Calculated properties

According to r²SCAN, cubic CrTe (F-43m) has a volume of 30.4 Å³ per atom. In experiments on CrTe (P63/mmc), the volume is 21.31 Å³/atom (diffraction).
According to r2SCAN+rVV10, trigonal InCo2NaSe4 (P-3m1) has a largest atomic moment of 2.30 μB, a magnetisation of 0.00 T and a lead of parallel spins over the best other order of -119 meV per magnetic atom.
At the r²SCAN level, orthorhombic AlPbB2O5F (Pmn21) shows a magnetic moment of 0.00 μB per atom.
According to GGA-PBE, triclinic Ta4Ni2O11 (P1) has a largest atomic moment of 1.19 μB, a magnetisation of 0.11 T and a lead of parallel spins over the best other order of 2 meV per magnetic atom.
At the r²SCAN level, V3Be (Pm-3n) shows a largest atomic moment of 1.00 μB, a magnetisation of 0.00 T, a size of the spin polarisation at Fermi level of 0.0 % and a lead of parallel spins over the best other order of -29 meV per magnetic atom.
At the r2SCAN+rVV10 level, ZrSiTe (P4/nmm) shows a density of 6.12 g/cm³, a cohesive energy of 5.35 eV/atom and a states at Fermi level of 0.208 per eV per atom. Experimentally, ZrSiTe (P4/nmm) has a density of 6.309 g/cm³ (tetragonal, X-ray density from lattice parameters).
At the r2SCANh level, trigonal Ti3KCl6 (P-31m) shows a computed band gap of 0.66 eV.
According to r²SCAN, hexagonal TaScB4 (P6/mmm) has a shear modulus of 249 GPa and a Young's modulus of 562 GPa.
According to r2SCAN+rVV10, monoclinic NbTaO2F6 (C2) has a volume of 13.3 Å³ per atom.
At the GGA-PBE level, Cs6Pd2Pt (P-6) shows a magnetic moment of 0.00 μB per atom.
According to r2SCAN+rVV10, Rb2OSeCl4 (Cmcm) has a density of 3.04 g/cm³, an energy above competing phases of 20 meV/atom and a cohesive energy of 3.04 eV/atom.
At the r2SCAN+rVV10 level, tetragonal HfRb2OF4 (P4/mmm) shows a formation energy of -3.53 eV per atom.
At the r2SCAN+U level, triclinic CrLi2O3 (P-1) shows a computed band gap of 1.74 eV.
At the r²SCAN level, orthorhombic MgTl2F6 (Imma) shows a formation energy of -2.59 eV per atom.
According to r²SCAN, tetragonal Ir2AcGe2 (I4/mmm) has a magnetic moment of 0.00 μB per atom.
According to r²SCAN, trigonal Cs2SiF6 (P-3m1) has a formation energy of -3.42 eV per atom. In the lab, Cs2SiF6 (Fm-3m) shows a formation enthalpy of -2801 kJ/mol, or -3.226 eV/atom (298 K).
According to r²SCAN, Fe8Zn2C (Cmmm) has a largest atomic moment of 2.84 μB, a magnetisation of 1.81 T, a size of the spin polarisation at Fermi level of 29 % and a lead of parallel spins over the best other order of 26.3 meV per magnetic atom.
At the r2SCAN+U+rVV10 level, orthorhombic CrNi2Cl6 (Pnnm) shows a largest atomic moment of 3.40 μB, a magnetisation of 0.00 T and a lead of parallel spins over the best other order of -59 meV per magnetic atom.
According to r2SCAN+U, tetragonal Fe2TlF7 (P4/mbm) has a magnetic moment of 0.00 μB per atom.
According to r²SCAN, tetragonal TaIrSr2O6 (I4/m) has a density of 8.47 g/cm³, an energy above competing phases of 12 meV/atom and a cohesive energy of 6.25 eV/atom.
According to r²SCAN, hexagonal Zn2AgCa2P3 (P63/mmc) has a formation energy of -0.82 eV per atom.
At the r2SCAN+U level, orthorhombic CrInRbF4 (Cccm) shows a formation energy of -2.43 eV per atom.
According to HSE06 with spin-orbit coupling, tetragonal InCsBr4 (I-4) has a band gap with spin-orbit coupling in HSE06 of 4.13 eV, a split-off energy of the valence edge in HSE06 of 0.549 eV, a spin splitting at the valence edge in HSE06 of 2 meV, a Rashba coefficient of the valence edge in HSE06 of 0.06 eV Å, a share of the valence edge's spins on one axis in HSE06 of 50 % and an overall share of the valence edge's spins on one axis in HSE06 of 50 %.
According to r2SCAN+rVV10, tetragonal ZrGeO4 (I41/a) has a density of 6.06 g/cm³, an energy above competing phases of -15 meV/atom and a cohesive energy of 6.45 eV/atom.
At the r2SCAN+rVV10 level, monoclinic Ag3RbS2 (C2/m) shows a volume of 22.5 Å³ per atom. Experimentally, Ag3RbS2 (C2/m) has a volume of 23.08 Å³/atom (diffraction).
According to GGA-PBE, monoclinic Re2La3O10 (C2/m) has a density of 7.70 g/cm³, an energy above competing phases of -8 meV/atom and a cohesive energy of 6.59 eV/atom.
At the r²SCAN level, hexagonal VB2N2 (P63/mmc) shows a volume of 7.2 Å³ per atom.
According to HSE, monoclinic NbI3 (C2/m) has a computed least direct gap of 1.06 eV.
At the r2SCAN+U level, orthorhombic Ti2NiO5 (Cmc21) shows a formation energy of -2.75 eV per atom.
At the r2SCAN+rVV10 level, monoclinic CoCuCsF6 (P21) shows a density of 4.63 g/cm³ and a cohesive energy of 4.06 eV/atom.
At the r²SCAN level, orthorhombic Ir4NiLa (Cmmm) shows a volume of 17.0 Å³ per atom.
According to r2SCAN+rVV10, orthorhombic GaCu2Se2I (Cmc21) has a cohesive energy of 3.41 eV/atom.